β-Si3N4 (P63/m), (0001) surface, 4.4 Å film by PBE0@PBE → calculated energy gap 3.35 eV [observed: bulk Si3N4 (amorphous): band gap = 5.0 eV (stoichiometric)]
YZnSiN3 (Cc, #9) by r²SCANh → calculated energy gap 3.30 eV
ordered BaZr0.25Ti0.75O3 (Im-3m, #229) by HSEsol → calculated energy gap 3.46 eV
ordered Hg0.4Zn0.6S0.8Se0.2(11-20) surface (R3m, #160), 7.9 Å film by HSE06 → calculated energy gap 2.33 eV
alpha-Bi2O3 (P21/c) by HSE06@PBE → calculated energy gap 3.14 eV [observed: optical gap = 2.79 eV (at an unstated temperature, by diffuse reflectance, on a powder of microrods)]
brookite TiO2 (Pbca, #61) by PBE+U → calculated energy gap 2.78 eV [observed: band gap = 3.0 eV (brookite)]
scheelite-type LuVO4(001) surface (I4_1/a, #88), 5.5 Å film by PBE → calculated energy gap 2.96 eV [observed: bulk LuVO4 (I41/amd): band gap = 3.8 eV (single crystal)]
3R-WS2 (R3m, #160), 2D slab, 1 layer by HSE06@PBE → calculated energy gap 2.47 eV [observed: WS2 (R3m): optical gap = 2.02 eV (film, 1 layer, photoluminescence band centre)]
BaZrO3 (I4/mcm, #140) by PBEsol0 → calculated energy gap 5.52 eV [observed: BaZrO3 (Pm-3m): band gap = 4.93 eV (powder, diffuse reflectance)]
Ga2InP2As (Imm2), (010) surface, 18.0 Å film by HSE06@PBE → calculated energy gap 1.20 eV
HfZr2Ni3Sn3 (Imm2) by PBE0 → calculated energy gap 1.26 eV
Sn2H, 2D slab, with F for the outermost H by HSEsol (remark: doubtful: the step to a band edge, which was taken from another method's bands, may not hold here) → calculated energy gap 0.00 eV
TlInSe2 (I4/mcm), (101) surface, 5.1 Å film by LDA → calculated energy gap 1.58 eV [observed: bulk TlInSe2 (I4/mcm): band gap = 1.12 eV (thermal gap from electrical transport)]
zincblende GaN(110) surface, 6.4 Å film by HSE06@PBE → calculated energy gap 2.82 eV [observed: bulk GaN (zincblende, F-43m): band gap = 3.3 eV (low temperature)]
Nb3Au2(001) surface (I4/mmm, #139), 15.1 Å film by LDA → calculated energy gap 0.00 eV
AuInSeTe(11-20) surface (R3m, #160), 9.1 Å film by rev-vdW-DF2 → calculated energy gap 0.64 eV
Sc3AlO6 (R3, #146) by HSE06 → calculated energy gap 6.20 eV
SnHf3O8 (P2, #3) by HSE06@PBE → calculated energy gap 5.59 eV
Cu2PBr (R3m) by PBE → calculated energy gap 0.00 eV
Li2La2Ge3 (Cmcm) by HSE06 → calculated energy gap 0.00 eV
corundum-type In2O3(0001) surface (R-3c, #167), 4.8 Å film by PBEsol → calculated energy gap 1.23 eV [observed: bulk In2O3 (corundum type, R-3c): band gap = 3.0 eV (approximate)]
Na2Li2TaNb3O12 (R3) by PBEsol → calculated energy gap 3.12 eV
ordered InSe0.5S0.5 (Pmn2_1, #31) by HSE06 → calculated energy gap 1.38 eV
ordered InTe0.5S0.5(100) surface (Pmn2_1, #31), 4.2 Å film by HSE06 (remark: doubtful) → calculated energy gap 1.60 eV